Calculated properties

1. YCr2Ge2 (I4/mmm): GGA-PBEsol computed electronic band gap 0.00 eV
2. C5H4N2O3S2 (P-1), at 1.5 GPa: r²SCAN+D3(BJ) lattice constant a 5.655 Å, lattice constant b 7.212 Å, c 8.691 Å, crystallographic density Dx 2.102 g cm⁻³, average nearest-neighbor distance 1.232 Å, shortest S–neighbor distance in the first coordination shell 1.729 Å [observed: C5H4N2O3S2 (P-1): a = 5.833, b = 7.459, c = 9.197 Å (293 K, X-ray diffraction, on the paper's own axes)]
3. double perovskite Sr2AlNbO6, -3% biaxial strain in the (001) plane: HSE06+BSE Eb (lowest direct exciton) 0.500 eV, refractive index at λ = 589 nm from the Bethe–Salpeter equation 2.179
4. Hf3Zr3RuBi2 (P-62m): HSE computed electronic band gap 0.00 eV
5. SnZnSe2, sheet, +1.2% biaxial strain in its plane: DFT-LDA computed direct band gap 1.309 eV
6. TaAu6Sb (P4/mmm): optB86b-vdW (remark: doubtful: it includes the strain energy of another functional's geometry) formation enthalpy 0.10 eV atom⁻¹
7. BiS (P-3m1), +3.6% shear strain between [1-100] and [0001]: r²SCAN+D3(BJ) (remark: doubtful) DOS within ~0.4 eV of EF 0.135 states/eV per atom
8. Sb3Al2P3As2 (R3m): r²SCAN DOS within ~0.2 eV of EF 0.297 states/eV per atom
9. AuNi2InSn4 (P-3m1), +1% biaxial strain in the (11-20) plane: r²SCAN+SOC DOS within ~0.2 eV of EF 0.410 states/eV per atom
10. YLu5Ru4Ni2 (I4/mmm): BEEF-vdW DOS within ~0.4 eV of EF 0.583 states/eV per atom
11. Ti3Sn (Cmcm): HSE atomic volume 17.6 Å³/atom
12. SrPdBr6 (R-3): DFT-LDA atomic volume 27.8 Å³/atom
13. BaMoV2O8 (P-3m1): BLYP (remark: doubtful: it includes the strain energy of another functional's geometry) formation enthalpy -2.59 eV atom⁻¹
14. Cu2ZnGaTe4 (I-4): SevenNet-l3i5 (machine-learned potential) compression modulus 45 GPa
15. AuVS2 (R-3m), at 10 GPa: AM05 DOS within ~0.2 eV of EF 0.427 states/eV per atom, Fermi velocity averaged over the Fermi surface 3.859 10⁵ m/s
16. ScTiCu4Ga2 (P4/mmm): DFT-LDA formation enthalpy -0.14 eV atom⁻¹
17. CuAu-ordered CuInS2: r²SCAN0 589 nm reflectivity 23.18 %, refractive index at 589 nm 2.856, extinction coefficient k at 589 nm 0.037, refractive index at 193 nm 2.951, extinction coefficient k at 193 nm 1.329 [observed: CuInS2 (chalcopyrite, I-42d): refractive index = 2.6]
18. CsIBr (Cm), Cm order with 25% unlike pairs: DFT-LDA (remark: doubtful: it includes the strain energy of another functional's geometry) total energy with respect to the Cm configuration with 100% unlike-atom pairs 1.417 meV/atom
19. Pb7Se3Te4 (R-3m), R-3m order with 29% unlike pairs: vdW-DF-C09 (remark: doubtful: it includes the strain energy of another functional's geometry) formation enthalpy -0.49 eV atom⁻¹
20. YScO3 (Pmn21): HSE computed electronic band gap 3.74 eV [observed: YScO3 (phase not stated): band gap = 5.8 eV (film, co-sputtered on Ge)]
21. Cu2Al5 (R-3m), +1.6% biaxial strain in the (0001) plane: GGA-PBEsol atomic volume 14.9 Å³/atom
22. Sc4PdAg3 (P4/mmm): PET-OMAD-S (machine-learned potential) formation enthalpy -0.45 eV atom⁻¹
23. BaLiNiF6 (C2): GGA-PBEsol magnetic moment 0.11 μB/atom
24. ferroelectric LiTaO3, -1% uniaxial strain along [1-100]: TASK me* 1.05 m₀